* chromium monotelluride in No. 119: DFT-r2SCAN (remark: not the ground state) density 5.452 g/cm³, mean distance to the nearest neighbour 2.735 Å, lattice constant a 5.023 Å, lattice constant c 4.337 Å, mean distance from the Cr site to its 4 nearest neighbours 2.735 Å
* Mg₂ZnSnSe₄ in No. 25: DFT-PBEsol density 5.297 g/cm³, mean distance to the nearest neighbour 2.715 Å, lattice constant a 3.912 Å, lattice constant b 5.579 Å, lattice constant c 7.880 Å, mean distance from the Zn site to its 6 nearest neighbours 2.758 Å
* Cu2STe in I-42d: DFT-r2SCAN density 5.739 g/cm³, mean distance to the nearest neighbour 2.312 Å, lattice constant a 5.500 Å, lattice constant c 10.97 Å, mean distance from the Cu site to its 2 nearest neighbours 2.233 Å
* carbon disulfide in No. 194, at 1.5 GPa: r2SCAN+D3(BJ) density 3.177 g/cm³, mean distance to the nearest neighbour 2.128 Å, shortest distance from C to another atom 2.128 Å [measured: CS2 (Cmce) at ambient pressure: density 1.554 g/cm³]
* CsFeSb in No. 129: DFT-PBEsol density 4.743 g/cm³, mean distance to the nearest neighbour 2.920 Å, lattice constant a 4.154 Å, lattice constant c 12.60 Å, mean distance from the Fe site to its 4 nearest neighbours 2.550 Å
* ErZrBi in No. 129: DFT-PBEsol density 9.800 g/cm³, mean distance to the nearest neighbour 3.128 Å, lattice constant a 4.409 Å, lattice constant c 8.150 Å, mean distance from the Er site to its 5 nearest neighbours 3.176 Å
* NaAgGa₂Se₄ in No. 121: DFT-HSE06 density 4.711 g/cm³, mean distance to the nearest neighbour 2.509 Å, lattice constant a 5.572 Å, lattice constant c 13.31 Å, mean distance from the Se site to its 4 nearest neighbours 2.585 Å
* C₃₂H₃₄N₂O₂S₂ in No. 2, at 4.5 GPa: r2SCAN+D3(BJ) density 1.692 g/cm³, mean distance to the nearest neighbour 1.160 Å, shortest distance from N to its first shell of neighbours 1.375 Å, longest distance from N to its first shell of neighbours 1.438 Å, change in volume -17.42 %
* hexagonal InGaO₃: DFT-r2SCAN density 6.668 g/cm³, mean distance to the nearest neighbour 1.992 Å, lattice constant a 3.329 Å, lattice constant c 12.07 Å, mean distance from the O site to its first shell of neighbours 2.077 Å [measured: a = 3.31, c = 12.039 Å (diffraction)]
* ScRu2BP in Cmcm: DFT-PBEsol density 6.878 g/cm³, mean distance to the nearest neighbour 2.128 Å, lattice constant a 3.665 Å, lattice constant b 11.06 Å, lattice constant c 6.882 Å, mean distance from the Sc site to its 4 nearest neighbours 2.558 Å
* TiNb₂Cd in No. 131: DFT-r2SCAN density 7.913 g/cm³, mean distance to the nearest neighbour 2.680 Å, lattice constant a 5.221 Å, lattice constant c 5.329 Å, mean distance from the Cd site to its 12 nearest neighbours 2.939 Å
* Mn6FeInO2 in Fm-3m, -2.4% biaxial strain in the (001) plane: DFT-r2SCAN density 6.602 g/cm³, mean distance to the nearest neighbour 2.184 Å, shortest distance from In to its first shell of neighbours 2.829 Å, longest distance from In to its first shell of neighbours 2.894 Å, strain normal to the (001) plane 2.022 %
* Cr2WCo5 in Cmmm: DFT-r2SCAN (remark: doubtful) density 10.35 g/cm³, mean distance to the nearest neighbour 2.478 Å, lattice constant a 7.295 Å, lattice constant b 7.525 Å, lattice constant c 3.405 Å, mean distance from the W site to its 12 nearest neighbours 2.589 Å
* C₂As₄O₄Se₃ in No. 15: r2SCAN+D3(BJ) density 3.857 g/cm³, mean distance to the nearest neighbour 1.818 Å, lattice constant a 14.75 Å, lattice constant b 9.996 Å, lattice constant c 8.634 Å, β of the conventional cell 122.3 °
* Zr₆RuS in No. 2: DFT-r2SCAN density 6.705 g/cm³, mean distance to the nearest neighbour 2.510 Å, lattice constant a 5.264 Å, lattice constant b 5.923 Å, lattice constant c 5.928 Å, mean distance from the S site to its 6 nearest neighbours 2.506 Å
* ordered Mg₀.₅Hg₀.₂₅Zn₀.₂₅S in No. 8: DFT-HSE06 density 4.051 g/cm³, mean distance to the nearest neighbour 2.412 Å, lattice constant a 13.22 Å, lattice constant b 4.001 Å, lattice constant c 6.968 Å, β of the conventional cell 99.94 °
* PrScOS₂ in No. 129: DFT-PBEsol density 4.846 g/cm³, mean distance to the nearest neighbour 2.401 Å, lattice constant a 3.753 Å, lattice constant c 12.95 Å, mean distance from the Pr site to its 4 nearest neighbours 2.275 Å
* C34H54Te2 in P-1: HSE06+D3 density 1.532 g/cm³, mean distance to the nearest neighbour 1.135 Å, lattice constant a 4.123 Å, lattice constant b 6.359 Å, lattice constant c 30.26 Å, mean distance from the Te site to its 2 nearest neighbours 2.075 Å
* Fe3Si in Fm-3m, +1.2% uniaxial strain along [001]: DFT-PBEsol density 7.666 g/cm³, mean distance to the nearest neighbour 2.397 Å, shortest distance from Fe to its first shell of neighbours 2.397 Å, longest distance from Fe to its first shell of neighbours 2.397 Å, mean transverse strain -0.442 % [measured: unstrained Fe3Si (cubic, Fm-3m): density 7.23 g/cm³]
* CrPtF6 in P-1, spins alternating (001) planes: DFT-PBEsol density 6.075 g/cm³, mean distance to the nearest neighbour 1.900 Å
* GaSb₂Se in No. 12: DFT-PBEsol density 5.419 g/cm³, mean distance to the nearest neighbour 2.621 Å, lattice constant a 16.64 Å, lattice constant b 3.998 Å, lattice constant c 7.232 Å, β of the conventional cell 92.81 °
* La₃Mg₄Y in No. 123: DFT-PBEsol density 4.319 g/cm³, mean distance to the nearest neighbour 3.334 Å, lattice constant a 3.862 Å, lattice constant c 15.54 Å, mean distance from the La site to its 14 nearest neighbours 3.596 Å
* Mg₃SiO in No. 221: DFT-r2SCAN density 2.671 g/cm³, mean distance to the nearest neighbour 2.260 Å, lattice constant a 4.174 Å, mean distance from the Mg site to its 2 nearest neighbours 2.087 Å
* Ni₂AgIn₄ in No. 166: DFT-r2SCAN density 8.157 g/cm³, mean distance to the nearest neighbour 2.640 Å, lattice constant a 4.215 Å, lattice constant c 27.16 Å, mean distance from the Ag site to its 8 nearest neighbours 2.856 Å